First-principles data

| Compound | Space group | System | Theory | Remark | Result | experimental value |
|---|---|---|---|---|---|---|
| V6Na3N11 | P4bm, tetragonal | - | r2SCAN meta-GGA | - | theoretical smallest direct gap 1.372 eV | - |
| GaIn3N4 | C2/m, monoclinic | - | DFT (PBEsol) | - | shortest distance from Ga to its first shell of neighbours 2.114 Å; longest distance from Ga to its first shell of neighbours 2.292 Å | - |
| SnSiGe2 | P3m1 | - | DFT (PBE) | without LO-TO splitting | highest zone-center phonon 363 cm-1 | - |
| Ta2O5 | Cm, monoclinic | uniaxial strain ∥ [001]: +1.6% | SevenNet-0 (machine-learned potential) | - | energy relative to the unstrained cell 2.512 meV/atom; uniaxial stress, positive in tension 3.809 GPa | - |
| ZrS2 | - | isolated sheet, under an in-plane biaxial strain of +2% | HSE06@PBE | - | electron affinity 4.68 eV | - |
| hcp Y | P6_3/mmc, hexagonal | - | r2SCAN meta-GGA | - | volume 33.5 Å³/atom | volume = 33.79 Å³/atom (diffraction) |
| ZnNaP | P6_3mc, hexagonal | fixed NaSnP cell | BLYP | doubtful: the gap is so narrow that the bands may be crossed or inverted | theoretical smallest direct gap 0.028 eV | - |
| Hf2Se3S | - | sheet, -1.6% uniaxial strain along a shortest lattice vector | PBE0@PBE | - | theoretical band gap 1.82 eV | - |
| Hf5ZrN6 | P2/m | - | DFT (PBEsol) | - | volume 11.4 Å³/atom | - |
| Mo4S7Se | Pm | +2.25% uniaxial strain along [010], other dimensions held | DFT-LDA | - | theoretical band gap 0.66 eV | - |
| CoFe | Cmmm | +1.5% uniaxial strain along [100] | PET-OMat-S (machine-learned potential) | - | energy relative to the unstrained cell 0.988 meV/atom; uniaxial stress, positive in tension 1.841 GPa | - |
| LuYLa2O6 | P3m1, trigonal | - | PBE0 | - | theoretical band gap 5.84 eV | - |
| Ta2LiNaSe6 | Cmmm, orthorhombic | - | TPSS | - | density of states within about 0.2 eV of the Fermi level 0.229 states/eV per atom | - |
| TiZrO4 | Pc, monoclinic | uniaxial strain ∥ [100]: +1.5% | DFT (PBEsol) | - | volume 10.9 Å³/atom | - |
| AlIn3O6 | R3, rhombohedral | - | revPBE | doubtful | hole mass (harmonic mean over directions) 1.722 m_e | - |
| AgCo | P2/m, monoclinic | - | DFT-LDA | doubtful: it includes the strain energy of another functional's geometry | formation energy 0.45 eV/atom | - |
| orthorhombic ZrSrO3 | Pnma, orthorhombic | - | r2SCAN meta-GGA | doubtful: it includes the strain energy of another functional's geometry | formation energy -3.64 eV/atom | formation enthalpy = -1767.3 kJ/mol (298 K) |
| ε-FeSi | - | - | LAK | doubtful: it includes the strain energy of another functional's geometry | formation energy 0.04 eV/atom | formation enthalpy = -0.4166 eV/atom (298 K, calorimetry by Körber and Oelsen) |
| Cu7LiO4 | C2/m, monoclinic | - | DFT (PBEsol) | without LO-TO splitting | highest zone-center phonon 763 cm-1 | - |
| B1 HfC | - | - | DFT (PBEsol) | - | lattice constant a 4.605 Å; density 12.96 g/cm³; mean distance to the nearest neighbour 2.302 Å | a = 4.648 Å (B1), density = 12.67 g/cm³ (rock salt, theoretical density) |
| SnO2 | P3_221, trigonal | - | LDA+U | - | volume 14.0 Å³/atom | SnO2 (P42/mnm): volume = 11.92 Å³/atom (diffraction) |
| vacancy-ordered double perovskite SnRb2Br6 | Fm-3m, cubic | - | RPBE | - | electron effective mass 0.57 m_e | - |
| Ti2LaKO6 | P4/mmm, tetragonal | - | DFT-LDA | - | electron effective mass 0.54 m_e | - |
| NiSi2 | Fm-3m | at 12 GPa | r2SCAN meta-GGA | - | density of states within about 0.2 eV of the Fermi level 0.258 states/eV per atom; mean Fermi velocity 6.381 10⁵ m/s | - |
| GaIn4Sb5 | Cm, monoclinic | (001)-plane biaxial strain: -1.2% | SevenNet-l3i5 (machine-learned potential) | - | energy relative to the unstrained cell 1.604 meV/atom; mean in-plane stress, positive in tension -0.609 GPa | - |
| WMo3S4Se4 | P3m1 | - | r2SCAN+D3(BJ) | - | electron effective mass 0.59 m_e | - |
| LiSi | Fd-3m | - | r2SCAN meta-GGA | - | density of states within about 0.2 eV of the Fermi level 0.386 states/eV per atom | - |
| Ga3P2As | Cc, monoclinic | (001)-plane biaxial strain: -3% | GW (G0W0@PBE) | - | theoretical band gap 1.61 eV | - |
| SnPbSrBaO6 | I-4, tetragonal | - | DFT (PBE) | doubtful | hole mass (harmonic mean over directions) 2.951 m_e | - |
| SnInAu3Ni3 | Pmm2, orthorhombic | - | SCAN | - | magnetic moment 0.17 μB/atom | - |
| B2 MgLa | Pm-3m, cubic | +1% (110) biaxial strain, out-of-plane dimension fixed | DFT (PBEsol) | - | density of states within about 0.2 eV of the Fermi level 1.074 states/eV per atom; mean Fermi velocity 3.353 10⁵ m/s; energy relative to the unstrained cell 1.909 meV/atom; mean in-plane stress, positive in tension 0.877 GPa | - |
| SnCdO3 | Pnma, orthorhombic | - | r2SCAN meta-GGA | - | hole mass (harmonic mean over directions) 1.931 m_e | - |